When PbSi7C8 [P3m1, No. 156] is calculated with PET-OMat-S (machine-learned potential), the lowest optical phonon frequency at Γ (imaginary shown as negative) is 57.20 cm⁻¹. When LiNa2CuSe2 [P-6m2, No. 187] is calculated with LDA (remark: doubtful), the direction-averaged hole mass m_h (harmonic mean) is 0.175 m₀. When PbSi11 [Cm] is calculated with PET-MAD-S 1.6 (machine-learned potential), the compression modulus is 78 GPa. We ran LDA on RuNiGe2 [P21/m, No. 11] (under biaxial strain of -2.4% in the (001) plane) and found that its atomic volume is 13.4 A^3/atom. We ran PBEsol on RbLaSn2O6 [P4/mmm] and found that its atomic volume is 13.6 A^3/atom. We ran PBEsol on CePd2Si2 [I4/mmm, No. 139] (-2.4% biaxial strain in (001), no Poisson relaxation) and found that its theoretical E_gap is 0.00 eV. Measurements on unstrained CePd2Si2 (I4/mmm) find a band gap of 0 eV (a metal, no gap). We ran PBE0@PBE on rock-salt potassium chloride (under biaxial strain of -2.4% in the (001) plane) and found that its theoretical E_g^dir is 7.228 eV. Experimentally, unstrained KCl (Fm-3m) has a band gap of 8.7 eV. When a free-standing 2D crystal of H4MgCdO4 is calculated with PBE, the CBM depth below vacuum is 1.38 eV. When CsW2N6 [Fd-3m, No. 227] is calculated with PET-OMAD-S (machine-learned potential), the atomic volume is 16.9 A^3/atom. When BaPbSn2O6 [P4/mmm, No. 123] is calculated with PBEsol, the theoretical E_gap is 1.13 eV. We ran r2SCAN on Au4PbSnP4 [Amm2] and found that its density of states at the Fermi level is 0.319 states/eV per atom. We ran PBE on TaTiN [P4/nmm, No. 129] (+1% biaxial strain in (100), no Poisson relaxation) and found that its average nearest-neighbor distance ⟨d_NN⟩ is 2.228 Å, its minimum first-shell distance around Ti is 2.262 Å and its maximum distance from Ti to its first-shell neighbors is 2.262 Å. We ran optB88-vdW on CoPd2NiGe4 [Pm, No. 6] (ε_[001] = -0.75%, uniaxial) and found that its DOS near E_F (about ±0.2 eV) is 0.318 states/eV per atom. When PbSn2SSe2 [P3m1, No. 156] is calculated with LDA, the atomic volume is 25.3 A^3/atom. We ran PBEsol on La2ScInO6 [P21/c, No. 14] (+2.4% biaxial strain in (001), no Poisson relaxation) and found that its effective mass of electrons is 0.56 m₀. When HfTi4Al2N7 [R3m, No. 160] is calculated with MACE-MPA-0 (machine-learned potential), the atomic volume is 9.7 A^3/atom. When β-Zr2N2S (sheared by +0.75% between the [1-100] and [11-20] axes) is calculated with LDA, the ε(0) is 21.8. When TaMo3Se8 [Imm2, No. 44] (under biaxial strain of -0.5% in the (010) plane) is calculated with PBE+D3(BJ), the ΔE vs. the undeformed cell is 0.753 meV atom⁻¹ and the mean in-plane stress σ_∥ (positive = tensile) is -1.086 GPa. We ran Tersoff (force field) on GeSi2 [Imma, No. 74] (under 6 GPa) (remark: without LO-TO splitting) and found that its ω_max(Γ) is 575 cm⁻¹. When HfNb4N5 [I4/m, No. 87] (sheared by +1.5% between the [001] and [100] axes) is calculated with PBE, the average nearest-neighbor distance ⟨d_NN⟩ is 2.184 Å, the minimum first-shell distance around N is 2.183 Å and the maximum distance from N to its first-shell neighbors is 2.354 Å. We ran GFN1-xTB (tight binding) on Nb2CrSe4 [C2/m, No. 12] (ε_[100] = +1%, uniaxial) and found that its atomic volume is 17.2 A^3/atom. Measurements on unstrained Nb2CrSe4 (C2/m) find a volume of 19.17 Å³/atom (diffraction). When SnSiO4 [P21] (+1.8% shear strain between [100] and [010]) is calculated with PBEsol (remark: doubtful), the direction-averaged hole mass m_h (harmonic mean) is 4.410 m₀. When AuIn [P4/mmm, No. 123] is calculated with PBEsol (remark: doubtful), the mean Fermi velocity ⟨v_F⟩ is 9.529 10⁵ m/s. When ordered Hf0.5Zr0.5 [P-6m2, No. 187] is calculated with PBEsol (remark: without LO-TO splitting), the ω_max(Γ) is 135 cm⁻¹. When Cs2Sn2Cl3Br3 [Pmmm, No. 47] is calculated with PET-OMat-S (machine-learned potential) (remark: without LO-TO splitting), the ω_max(Γ) is 222 cm⁻¹. When Al2B3N3P2 [Cm, No. 8] is calculated with PBE, the effective mass of electrons is 0.46 m₀. When CaMnCo10 [P6/mmm, No. 191] is calculated with PET-OMat-S (machine-learned potential), the second-order elastic constant C44 is 48.54 GPa, the VRH Poisson's ratio is 0.325, the polycrystalline longitudinal sound velocity is 5.308 km s⁻¹, the polycrystalline shear wave velocity is 2.703 km s⁻¹ and the elastic-constant Debye temperature T_D is 381.9 K. When AgCu2In [F-43m, No. 216] is calculated with PBEsol, the E_form is 0.07 eV per atom. When ordered W0.4Mo0.6 [C2/m, No. 12] (+1.5% axial strain along [100] at fixed cross-section) is calculated with r2SCAN, the DOS near E_F (about ±0.2 eV) is 0.508 states/eV per atom, the ΔE vs. the undeformed cell is 5.101 meV atom⁻¹ and the uniaxial stress (tension positive) is 7.162 GPa. When ordered ZnSe0.5Te0.5 [P3m1, No. 156] is calculated with r2SCAN, the effective mass of electrons is 0.13 m₀. We ran HSE06@PBE on CsKBrI [P4mm] (-1% biaxial strain in the (100) plane) and found that its theoretical E_g^dir is 5.021 eV. When L10 FeNi [P4/mmm, No. 123] (under biaxial strain of +2% in the (001) plane) is calculated with AM05, the DOS near E_F (about ±0.2 eV) is 0.653 states/eV per atom, the mean Fermi velocity ⟨v_F⟩ is 4.535 10⁵ m/s, the spin polarisation near the Fermi level is -43.65 %, the largest atomic spin magnetic moment is 2.601 μB, the ΔE vs. the undeformed cell is 6.732 meV atom⁻¹ and the mean in-plane stress σ_∥ (positive = tensile) is 4.959 GPa. When unstrained Fe0.5Ni0.5 (alloy, Fm-3m) is measured, the ordered moment is 2.54 μB (single crystal, for Fe, 300 K, disordered, neutron scattering).